Computed values

* Bi2Te2S, ultrathin sheet, +3.6% uniaxial strain along a shortest lattice vector: HSE06 calculated direct band gap 1.494 eV
* InGaAs2 (P3m1), -0.8% biaxial strain in the (0001) plane: vdW-DF calculated band gap E_g 0.00 eV [expt.: unstrained Ga0.5In0.5As (alloy, F-43m): band gap 0.81 eV]
* TiWCSi (R3m, #160): PBE+rVV10L calculated band gap E_g 0.00 eV
* YLiSeTe (P3m1, #156): PBE elastic stiffness coefficient c11 75.59 GPa, elastic stiffness coefficient c12 22.45 GPa, elastic stiffness coefficient c13 10.30 GPa, elastic stiffness coefficient c33 63.12 GPa, elastic stiffness coefficient c44 2.53 GPa
* rock-salt HfN (Fm-3m): MACE-MPA-0 (machine-learned potential) G_H 128.6 GPa, polycrystalline Young's modulus (Hill) 335.1 GPa, elastic stiffness coefficient c11 505.8 GPa, elastic stiffness coefficient c12 172.2 GPa, elastic stiffness coefficient c44 107.9 GPa, Voigt-Reuss-Hill Poisson ratio ν_VRH 0.303 [expt.: shear modulus 174 GPa (rock salt), Young's modulus 464 GPa (NaCl type), C11 679 GPa (rock salt), C12 119 GPa (rock salt), C44 150 GPa (295 K, neutron scattering), Poisson's ratio 0.25 (cubic)]
* Ru-Rh-Ni compound Ru2RhNi (P3m1, #156): PET-OMat-S (machine-learned potential) (remark: without LO-TO splitting) highest Γ-point phonon frequency 272 cm-1
* Ga2AlBP4 (Pm): PBE volumetric mass density 3.407 g cm⁻³, mean nearest-neighbor separation 2.186 angstrom, cell length a 6.148 angstrom, lattice constant b 3.694 angstrom, c 6.463 angstrom, lattice angle β of the conventional cell 90.17 degrees
* LuOs2Si2 (lutetium osmium silicide) (I4/mmm, #139), +3% biaxial strain in the (100) plane, other dimensions held: r2SCAN density of electronic states g(E) within roughly 0.2 eV on either side of the Fermi level 0.560 states/eV per atom, energy difference ΔE with respect to the unstrained lattice 35.63 meV atom⁻¹, average in-plane stress (tensile positive) 10.91 GPa